HfCo3B2 (P6/mmm): theory against experiment

Volume: calculated: r2SCAN+rVV10 9.959 Å³/atom; GGA-PBEsol 9.939 Å³/atom; SevenNet-l3i5 (machine-learned potential) 10.26 Å³/atom; revPBE 10.44 Å³/atom; OFR2 9.947 Å³/atom; GGA-PBE 10.21 Å³/atom; the learned potential PET-OMATPES, at its own relaxed structure and not DFT's 10 Å³/atom; optB88-vdW 10.16 Å³/atom; HSE06 9.925 Å³/atom; MACE-MPA-0 (machine-learned potential) 10.1 Å³/atom; r²SCAN 10.03 Å³/atom | expt.: 10.27 Å³/atom (diffraction)
Lattice constant a: calculated: r²SCAN 4.793 Å; GGA-PBE 4.808 Å | expt.: 4.84 Å (diffraction)
Lattice constant c: calculated: r²SCAN 3.024 Å; GGA-PBE 3.06 Å | expt.: 3.036 Å (diffraction)